Computed values

niobium oxide (NbO) (space group Pm-3m, cubic) / r²SCAN / volume 12.5 Å³/atom; vs observed: volume = 12.44 Å³/atom (diffraction)
barium manganese antimonide (BaMnSb₂) (space group I4/mmm, tetragonal) / r²SCAN / volume 31.0 Å³/atom; vs observed: volume = 31.22 Å³/atom (diffraction)
RbOH·H₂O (space group Cmc2₁, orthorhombic) / r2SCAN+rVV10 / volume 11.4 Å³/atom
cesium iron gold chloride (Cs₂FeAuCl₆) (space group I4/mmm, tetragonal) / r2SCAN+rVV10 / volume 27.1 Å³/atom
cesium copper hafnium fluoride (Cs₂Cu₃HfF₁₂) (space group R-3m, rhombohedral) / r²SCAN / volume 16.8 Å³/atom
potassium sodium indium telluride (KNaIn₂Te₄) (space group I-4, tetragonal) / r2SCAN+rVV10 / volume 37.4 Å³/atom
Li₂MnOS (space group Imma, orthorhombic) / r²SCAN / volume 12.3 Å³/atom
hexagonal Ge₂Sb₂Te₅ / r2SCAN+rVV10 / volume 29.9 Å³/atom
lithium chromium fluoride (LiCr₂F₆) (space group Pc, monoclinic) / r²SCAN / volume 11.2 Å³/atom
cadmium aluminum tin nitride (CdAl₂SnN₄) (space group Pc, monoclinic) / r²SCAN / volume 12.7 Å³/atom
PaNI (space group R-3m, rhombohedral) / vdW-DF-cx / volume 23.9 Å³/atom
cobalt beryllium germanide (Co₂BeGe₂) (space group I4/mmm, tetragonal), spin polarization neglected / r²SCAN / volume 11.6 Å³/atom
calcium oxide (CaO₂) (space group P6/mmm, hexagonal) / PBE / volume 11.9 Å³/atom
lithium niobium oxide (Li₃NbO₄) (space group P-43m, cubic) / HSE06 / volume 11.3 Å³/atom; vs observed: Li3NbO4 (C2/m): volume = 9.48 Å³/atom (300 K, diffraction)
Li-Mn-Al compound LiMn₄Al₈ (space group I4/mmm, tetragonal) / r²SCAN / volume 15.4 Å³/atom
lithium manganese cobalt phosphide (LiMn₃Co₃P₄) (space group P-6m2, hexagonal) / LDA / volume 10.8 Å³/atom
K2WO4 (space group C2/m) / r²SCAN / volume 18.3 Å³/atom; vs observed: volume = 18.36 Å³/atom (diffraction)
Ta-W compound TaW₂ (space group Cmcm, orthorhombic) / PBE / volume 16.7 Å³/atom
sodium thorium rhenium hydride (NaThReH₆) (space group F-43m, cubic) / r²SCAN / volume 10.4 Å³/atom
Rb-K-Au compound Rb₂KAu₇ (space group Cmmm, orthorhombic) / r²SCAN / volume 27.2 Å³/atom
potassium strontium phosphide (K₂SrP₆) (space group P-6m2, hexagonal) / LAK / volume 27.1 Å³/atom
AgInTe2 (space group I-42d) / HSE06+D3 / volume 32.3 Å³/atom; vs observed: volume = 33.02 Å³/atom (diffraction)
BeAl2O4 (space group Pnma) / PBE0 / volume 8.1 Å³/atom; vs observed: volume = 8.14 Å³/atom (diffraction)
Y2CoAg (space group Fm-3m) / PBE / volume 21.5 Å³/atom
lithium chromium oxide (Li₂CrO₃) (space group C2/c, monoclinic) / r2SCAN+U / volume 8.2 Å³/atom
potassium copper oxide (KCuO₂) (space group Cmcm, orthorhombic) / r2SCAN+rVV10 / volume 16.7 Å³/atom; vs observed: volume = 17.39 Å³/atom (diffraction)
potassium nickel oxide (K₃Ni₂O₅) (space group P-1, triclinic) / r2SCAN+U / volume 16.1 Å³/atom
Cs₅At₄Cl (space group Amm2, orthorhombic), spin polarization neglected / r2SCAN+rVV10 / volume 48.3 Å³/atom
lithium vanadium beryllium hydride (Li₂VBeH₆) (space group P2₁, monoclinic) / r²SCAN / volume 8.4 Å³/atom
potassium niobium tungsten oxide (K₄Nb₂W₃O₁₆) (space group Fmm2, orthorhombic) / r²SCAN / volume 12.9 Å³/atom
TiO2 (space group P6222) / HSE06 / volume 19.5 Å³/atom; vs observed: TiO2 (P42/mnm): volume = 10.38 Å³/atom (diffraction)
cesium copper tungsten selenide (CsCuWSe₄) (space group Pma2, orthorhombic) / r2SCAN+rVV10 / volume 33.7 Å³/atom